crystal & space group & case & method & remark & result & lab value \\
\hline
AuZn4 & I4/mmm & - & PBEsol & - & wavenumber of the lowest-lying optical phonon at the Brillouin zone centre (negative if imaginary) 72.22 cm⁻¹ & - \\
rhombohedral CdMgO2 & R-3m & (0001)-plane biaxial strain: -1% & LDA & - & energy relative to the unstrained structure 2.094 meV per atom; avg. in-plane stress (+ = tension) -3.123 GPa & - \\
RbSnAlF6 & P1 & - & PBEsol & - & K0 21 GPa & - \\
rhombohedral InSe & R-3m & - & r²SCAN+D3(BJ) & without LO-TO splitting & highest Γ-point phonon frequency 228 cm⁻¹ & InSe (gamma (layered), R3m): highest zone-centre phonon = 227 cm⁻¹ (Raman) \\
tetragonal CuMgCa & I4mm & - & r2SCAN & - & lattice parameter along the a axis 3.414 Å; lattice constant c 11.45 Å; D_calc 3.183 g/cm³; mean nearest-neighbor separation 2.847 Å & - \\
AgIn2BiS2 & I-4m2 & - & MACE-MPA-0 (machine-learned potential) & - & volume 29.6 Å³/atom & - \\
tetragonal Cd4MgSe5 & I-4 & - & PBEsol & doubtful & average high-frequency dielectric constant 7.006; Tr(κL)/3 at 300 K 4.819 W/m-K; phonon thermal conductivity perpendicular to the c-axis at 300 K 4.964 W/m-K; c-axis phonon thermal conductivity κph at T = 300 K 4.530 W/m-K; isotopically pure lattice thermal conductivity κ_pure at 300 K, averaged over x, y and z 4.886 W/m-K; long-wavelength index of refraction (isotropic average) 2.647 & - \\
Ba2IrNiO6 & Fm-3m & +1% biaxial strain in the (001) plane & LDA & - & net magnetization 0.44 μB/atom & - \\
CdHgZn2S4 & R3m & - & r2SCAN & - & wavenumber of the lowest-lying optical phonon at the Brillouin zone centre (negative if imaginary) 26.42 cm⁻¹ & - \\
monoclinic NiNaO2 & P2_1/c & [100]–[010] shear strain: +4.5% & r2SCAN & - & wavenumber of the lowest-lying optical phonon at the Brillouin zone centre (negative if imaginary) 122.2 cm⁻¹ & - \\
trigonal Al5InP4As2 & P3m1 & - & PBEsol & - & K0 78 GPa & - \\
rhombohedral VAg3S3Se & R3m & - & PET-OMat-S (machine-learned potential) & - & stiffness matrix element C44 17.46 GPa; Poisson's ratio (Voigt–Reuss–Hill average) 0.259; polycrystalline longitudinal sound velocity 3.215 km s⁻¹; shear sound speed (polycrystalline) 1.833 km s⁻¹; Debye temperature from elastic wave velocities 199.8 K & - \\
monoclinic CuB2O4 & C2/c & - & r2SCAN & not the ground state & net magnetization 0.14 μB/atom & - \\
trigonal W3Ta2Ti & P-3m1 & - & HSE06 & doubtful: it includes the strain energy of another functional's geometry & formation energy per atom -0.02 eV/atom & - \\
tetragonal WCd2MgN4 & I-42m & - & r2SCAN & - & me* 0.55 m_0 & - \\
trigonal VMnInBr6 & P312 & - & r2SCAN & - & net magnetization 0.78 μB/atom & - \\
tetragonal Na6S2Se & I4/mmm & - & PBEsol & - & stiffness matrix element C33 52.54 GPa; stiffness matrix element C44 17.16 GPa; Poisson's ratio (Voigt–Reuss–Hill average) 0.242; polycrystalline longitudinal sound velocity 4.868 km s⁻¹; shear sound speed (polycrystalline) 2.839 km s⁻¹; Debye temperature from elastic wave velocities 325.3 K & - \\
cubic PbF3 & Fm-3m & fixed SnF3 cell & DD-RSH-CAM & - & calculated electronic band gap 4.17 eV & - \\
trigonal SnSi5C6 & P3m1 & (0001)-plane biaxial strain: -2.4% & PBEsol & - & volume 10.8 Å³/atom & - \\
PtCoSi & F-43m & - & HSEsol & - & calculated electronic band gap 0.00 eV & - \\
monoclinic ScLaRb2S4 & P2/m & - & PBEsol & - & K0 46 GPa & - \\
hexagonal SnInTi6 & P-6m2 & - & HSE06 & without LO-TO splitting & highest Γ-point phonon frequency 285 cm⁻¹ & - \\
monoclinic Sn3GeS4 & Pm & fixed Sn3GeSe4 cell & HSE06 & - & calculated min. direct gap 1.985 eV & Ge0.25Sn0.75S (Pnma): smallest direct gap = 1.31 eV (nanostructure, diffuse reflectance) \\
VRhZn & P4/nmm & - & vdW-DF3-opt2 & without LO-TO splitting & highest Γ-point phonon frequency 329 cm⁻¹ & - \\